Calculated properties

| Compound | Space group | measured | Functional | Remark | Result |
|---|---|---|---|---|---|
| Sr4FeO5 | P21/m | - | r2SCAN+U | - | largest site-resolved magnetic moment 3.30 μB; spontaneous magnetization 0.00 T; magnetic energy difference ΔE = E$_{other}$ − E$_{FM}$ (lowest-energy other order) -71 meV per magnetic atom |
| Lu$_{2}$Mn$_{2}$O$_{5}$ | Cmcm | - | r2SCAN+U | - | largest site-resolved magnetic moment 4.13 μB; spontaneous magnetization 0.00 T; magnetic energy difference ΔE = E$_{other}$ − E$_{FM}$ (lowest-energy other order) -29.1 meV per magnetic atom |
| V$_{2}$CrBC$_{2}$ | Cmcm | - | r²SCAN | - | largest site-resolved magnetic moment 1.66 μB; spontaneous magnetization 0.00 T; unsigned degree of spin polarisation at E$_{F}$ 0.0 %; magnetic energy difference ΔE = E$_{other}$ − E$_{FM}$ (lowest-energy other order) -95 meV per magnetic atom |
| α-NaMnO2 | C2/m | ordered moment 2.92 μB (for Mn, neutron powder diffraction) | HSE06 | - | largest site-resolved magnetic moment 3.29 μB; spontaneous magnetization 0.00 T; magnetic energy difference ΔE = E$_{other}$ − E$_{FM}$ (lowest-energy other order) -54 meV per magnetic atom |
| Fe$_{2}$InO$_{4}$ | P1 | - | r2SCAN+U | - | largest site-resolved magnetic moment 3.81 μB; spontaneous magnetization 0.00 T; magnetic energy difference ΔE = E$_{other}$ − E$_{FM}$ (lowest-energy other order) -106 meV per magnetic atom |
| FeOF | Amm2 | FeOF (P42/mnm): ordered moment 4.8 μB (for Fe, 4.2 K) | r2SCAN+rVV10 | - | largest site-resolved magnetic moment 3.67 μB; spontaneous magnetization 0.00 T; magnetic energy difference ΔE = E$_{other}$ − E$_{FM}$ (lowest-energy other order) -383 meV per magnetic atom |
| KCuMnS$_{2}$ | I$\bar{4}$m2 | - | PBE | - | largest site-resolved magnetic moment 3.67 μB; spontaneous magnetization 0.00 T; magnetic energy difference ΔE = E$_{other}$ − E$_{FM}$ (lowest-energy other order) -260 meV per magnetic atom |
| MnCr2O4 | Fd-3m | saturation moment per atom 0.171 μB (spinel, 4 K) | r²SCAN | - | largest site-resolved magnetic moment 3.93 μB; spontaneous magnetization 0.31 T; magnetic energy difference ΔE = E$_{other}$ − E$_{FM}$ (lowest-energy other order) -46 meV per magnetic atom |
| Ba$_{2}$Sr$_{2}$NiO$_{5}$ | R$\bar{3}$m | - | r2SCAN+U | - | largest site-resolved magnetic moment 1.70 μB; spontaneous magnetization 0.14 T; magnetic energy difference ΔE = E$_{other}$ − E$_{FM}$ (lowest-energy other order) 0.0 meV per magnetic atom |
| CsFeSnTe$_{3}$ | Fmmm | - | r2SCAN+rVV10 | - | largest site-resolved magnetic moment 3.31 μB; spontaneous magnetization 0.00 T; unsigned degree of spin polarisation at E$_{F}$ 0.0 %; magnetic energy difference ΔE = E$_{other}$ − E$_{FM}$ (lowest-energy other order) -247 meV per magnetic atom |
| Ta$_{2}$VCo | Amm2 | - | r²SCAN | the magnetic order is undecided | largest site-resolved magnetic moment 0.58 μB; spontaneous magnetization 0.00 T; unsigned degree of spin polarisation at E$_{F}$ 0.0 %; magnetic energy difference ΔE = E$_{other}$ − E$_{FM}$ (lowest-energy other order) -2 meV per magnetic atom |
| GdBi$_{2}$O$_{4}$F | P4/mmm | - | r²SCAN | - | largest site-resolved magnetic moment 6.88 μB; spontaneous magnetization 0.00 T; magnetic energy difference ΔE = E$_{other}$ − E$_{FM}$ (lowest-energy other order) -1 meV per magnetic atom |
| Fe$_{2}$CoRh | Fm$\bar{3}$m | - | PBE | - | largest site-resolved magnetic moment 3.01 μB; spontaneous magnetization 2.00 T; unsigned degree of spin polarisation at E$_{F}$ 71 %; magnetic energy difference ΔE = E$_{other}$ − E$_{FM}$ (lowest-energy other order) 101 meV per magnetic atom |
| HfFeSb | F$\bar{4}$3m | - | r²SCAN | - | largest site-resolved magnetic moment 1.52 μB; spontaneous magnetization 0.20 T; unsigned degree of spin polarisation at E$_{F}$ 100 %; magnetic energy difference ΔE = E$_{other}$ − E$_{FM}$ (lowest-energy other order) 18 meV per magnetic atom |
| Ba$_{2}$CuV$_{2}$O$_{8}$ | C2/m | - | r2SCAN+U | the magnetic order is undecided | largest site-resolved magnetic moment 0.66 μB; spontaneous magnetization 0.00 T; magnetic energy difference ΔE = E$_{other}$ − E$_{FM}$ (lowest-energy other order) 0.0 meV per magnetic atom |
| Ni2O(PO4) | I41/amd | - | r²SCAN | - | largest site-resolved magnetic moment 1.40 μB; spontaneous magnetization 0.00 T; unsigned degree of spin polarisation at E$_{F}$ 0.0 %; magnetic energy difference ΔE = E$_{other}$ − E$_{FM}$ (lowest-energy other order) -6 meV per magnetic atom |
| CsCoFeF$_{6}$ | C2/m | - | r2SCAN+U | - | largest site-resolved magnetic moment 4.07 μB; spontaneous magnetization 0.16 T; magnetic energy difference ΔE = E$_{other}$ − E$_{FM}$ (lowest-energy other order) -37 meV per magnetic atom |
| Na3Ni2AlO6 | C2/m | - | r2SCAN+U | - | largest site-resolved magnetic moment 0.99 μB; magnetic energy difference ΔE = E$_{other}$ − E$_{FM}$ (lowest-energy other order) -3 meV per magnetic atom |
| Fe2O3 | C2 | Fe2O3 (α, R-3c): ordered moment 4.9 μB (for Fe); Fe2O3 (γ (maghemite)): saturation magnetisation 0.547 T | r²SCAN | - | largest site-resolved magnetic moment 3.77 μB; spontaneous magnetization 0.54 T; magnetic energy difference ΔE = E$_{other}$ − E$_{FM}$ (lowest-energy other order) -363 meV per magnetic atom |
| Mn$_{2}$VO$_{4}$ | P4$_{1}$ | - | r2SCAN+U | - | largest site-resolved magnetic moment 4.07 μB; spontaneous magnetization 0.00 T; magnetic energy difference ΔE = E$_{other}$ − E$_{FM}$ (lowest-energy other order) -21 meV per magnetic atom |
| FeCo4Al3 | Im-3m | - | r²SCAN | - | largest site-resolved magnetic moment 2.85 μB; spontaneous magnetization 0.65 T; unsigned degree of spin polarisation at E$_{F}$ 98 % |
| CdMnCr$_{4}$Se$_{8}$ | F$\bar{4}$3m | - | r²SCAN | - | largest site-resolved magnetic moment 4.27 μB; spontaneous magnetization 0.64 T; magnetic energy difference ΔE = E$_{other}$ − E$_{FM}$ (lowest-energy other order) 17 meV per magnetic atom |
| EuBeH4 | Cmcm | - | PBE | - | largest site-resolved magnetic moment 6.53 μB; spontaneous magnetization 1.25 T; unsigned degree of spin polarisation at E$_{F}$ 86 %; magnetic energy difference ΔE = E$_{other}$ − E$_{FM}$ (lowest-energy other order) 6 meV per magnetic atom |
| BaAgMnV$_{2}$O$_{8}$ | Cm | - | r2SCAN+U | - | largest site-resolved magnetic moment 3.27 μB; spontaneous magnetization 0.00 T; magnetic energy difference ΔE = E$_{other}$ − E$_{FM}$ (lowest-energy other order) -4 meV per magnetic atom |
| FeCoP | P4/nmm | - | r²SCAN | - | largest site-resolved magnetic moment 2.43 μB; spontaneous magnetization 0.00 T; unsigned degree of spin polarisation at E$_{F}$ 0.0 %; magnetic energy difference ΔE = E$_{other}$ − E$_{FM}$ (lowest-energy other order) -14 meV per magnetic atom |
| NaVAs | P4/nmm | - | r²SCAN | - | largest site-resolved magnetic moment 1.55 μB; spontaneous magnetization 0.00 T; unsigned degree of spin polarisation at E$_{F}$ 0.0 %; magnetic energy difference ΔE = E$_{other}$ − E$_{FM}$ (lowest-energy other order) -138 meV per magnetic atom |
| NaVO$_{2}$ | I4$_{1}$/a | NaVO2 (C2/m): ordered moment 0.98 μB (powder, for V) | r²SCAN | - | largest site-resolved magnetic moment 1.47 μB; spontaneous magnetization 0.00 T; magnetic energy difference ΔE = E$_{other}$ − E$_{FM}$ (lowest-energy other order) -18 meV per magnetic atom |
| CrRh3 | P63/mmc | - | r²SCAN | - | largest site-resolved magnetic moment 2.55 μB; spontaneous magnetization 0.00 T; unsigned degree of spin polarisation at E$_{F}$ 0.0 %; magnetic energy difference ΔE = E$_{other}$ − E$_{FM}$ (lowest-energy other order) -29 meV per magnetic atom |
| CrAsO$_{4}$ | P2$_{1}$/c | - | r2SCAN+U+rVV10 | - | largest site-resolved magnetic moment 2.38 μB; spontaneous magnetization 0.00 T; magnetic energy difference ΔE = E$_{other}$ − E$_{FM}$ (lowest-energy other order) -14 meV per magnetic atom |
| USbAs | I4/mmm | - | r2SCAN+rVV10 | - | largest site-resolved magnetic moment 2.11 μB; spontaneous magnetization 0.00 T; unsigned degree of spin polarisation at E$_{F}$ 0.0 %; magnetic energy difference ΔE = E$_{other}$ − E$_{FM}$ (lowest-energy other order) -39.7 meV per magnetic atom |
| YCo$_{2}$ | P6/mmm | YCo2 (amorphous): saturation moment per atom 1.07 μB (approximate, moment per Co atom) | r²SCAN | - | largest site-resolved magnetic moment 1.65 μB; spontaneous magnetization 0.00 T; unsigned degree of spin polarisation at E$_{F}$ 0.0 %; magnetic energy difference ΔE = E$_{other}$ − E$_{FM}$ (lowest-energy other order) -55 meV per magnetic atom |
| Li$_{2}$PdO$_{2}$ | I4/mmm | - | r²SCAN | - | largest site-resolved magnetic moment 0.31 μB; spontaneous magnetization 0.23 T; unsigned degree of spin polarisation at E$_{F}$ 3 %; magnetic energy difference ΔE = E$_{other}$ − E$_{FM}$ (lowest-energy other order) 4 meV per magnetic atom |